Computed values

PBEsol run on Sc₃NiCu₂ (space group No. 65), at 8 GPa finished: cell volume per atom = 15.0 Å³ per atom
HSE06 run on ordered InAs₀.₅P₀.₂₅Sb₀.₂₅ (space group No. 82), biaxially strained by -1% in the (001) plane finished: cell volume per atom = 28.9 Å³ per atom
HSE06 run on Cd₆S₂Te₃Se (space group No. 1) finished: cell volume per atom = 30.7 Å³ per atom
PBEsol run on HgZnCdSe₃ (space group No. 9), under uniaxial strain of -2% in the [010] direction finished: cell volume per atom = 26.1 Å³ per atom
r2SCAN run on ordered KBa₀.₅Sr₀.₅Sb (space group No. 115) finished: cell volume per atom = 44.7 Å³ per atom
r2SCAN+rVV10 run on K (space group Im-3m), -2% biaxial strain in the (001) plane finished: cell volume per atom = 73.8 Å³ per atom; vs expt.: unstrained K (Im-3m): volume = 71.77 Å³/atom (66 K, diffraction)
HSE06 run on wurtzite H₄NF finished: cell volume per atom = 10.1 Å³ per atom; vs expt.: volume = 10.17 Å³/atom (diffraction)
optB88-vdW run on NbRuRhPt (space group No. 47) finished: cell volume per atom = 15.2 Å³ per atom